First-principles data

[HSE] germanium (Ge): calculated band gap = 0.31 eV
[PBE+D3] spinel zinc gallium oxide: calculated band gap = 2.59 eV
[HSE06@PBE] muriate of potash (KCl), (110)-oriented surface, 11.0 Å film: calculated band gap = 5.59 eV [experimental value: bulk KCl (Fm-3m): band gap = 8.7 eV]
[GGA-PBEsol] antimony(III) selenide (Sb2Se3), nanosheet: calculated band gap = 0.85 eV
[HSE] WSSe (space group R3m), nanosheet, 1 layer: calculated band gap = 2.41 eV [experimental value: WSSe (R3m): optical gap = 1.77 eV (film, 1 layer, 295 K, micro-photoluminescence peak)]
[GGA-PBE] HfZr3O4S2Te2 (space group P1): calculated band gap = 1.50 eV
[PBE0@PBE] In2GaSb3Te9, sheet: calculated band gap = 0.95 eV
[DFT-LDA] InAlAsSb (space group P3m1), (11-20) surface, 4.3 Å film: calculated band gap = 1.66 eV